1. Al$_{4}$ZnAs$_{4}$S in R3m, ε$_{biax}$ = -2.4% in the (0001) plane: LDA calculated smallest direct gap 1.212 eV
2. Cs2Au2HfSe4 in C222: HSE06 calculated smallest direct gap 2.227 eV
3. ordered Sr$_{0.5}$Ca$_{0.5}$LaAgSe$_{3}$ in Pm, in the unit cell of SrCaLa$_{2}$Ag$_{2}$Te$_{6}$: r2SCAN0 calculated smallest direct gap 3.096 eV
4. Al$_{3}$In$_{3}$Se$_{2}$Te$_{4}$ in Cm: PBEsol+D3(BJ) calculated smallest direct gap 1.230 eV
5. ordered PtGeTe$_{0.5}$Se$_{0.5}$ in P2$_{1}$, uniaxial strain ∥ [010]: +2%: GW (G₀W₀@HSE06) calculated smallest direct gap 1.414 eV
6. ordered GaTe$_{0.5}$Se$_{0.5}$ in P6$_{3}$mc, ε$_{biax}$ = -1.6% in the (0001) plane: HSE06@PBE calculated smallest direct gap 1.446 eV [expt.: GaTe0.5Se0.5 (alloy, monoclinic, C2/m): band gap = 1.8 eV (nanostructure, photoluminescence)]
7. Cd$_{2}$Cu$_{2}$Ba$_{2}$Te$_{5}$ in P1, at 1.5 GPa: DD-RSH-CAM calculated smallest direct gap 1.985 eV
8. HgCdMgSe$_{3}$ in C222$_{1}$, in the unit cell of MgCdHgS$_{3}$: MN12-SX calculated smallest direct gap 2.386 eV
9. SnMg$_{4}$Se$_{5}$ in R$\bar{3}$m, +1.12% shear, axes [0001] and [11$\bar{2}$0]: PBEsol calculated smallest direct gap 1.287 eV
10. Na3Ag3As2 in R-3m: GW (G₀W₀@r2SCAN) calculated smallest direct gap 0.915 eV, median energy of the optical transitions 2.759 eV
11. ordered Mg$_{0.2}$Cd$_{0.4}$Zn$_{0.4}$O in P1: HSE06 calculated smallest direct gap 1.970 eV
12. C$_{20}$H$_{14}$N$_{2}$ in P$\bar{1}$: optB88-vdW calculated smallest direct gap 2.200 eV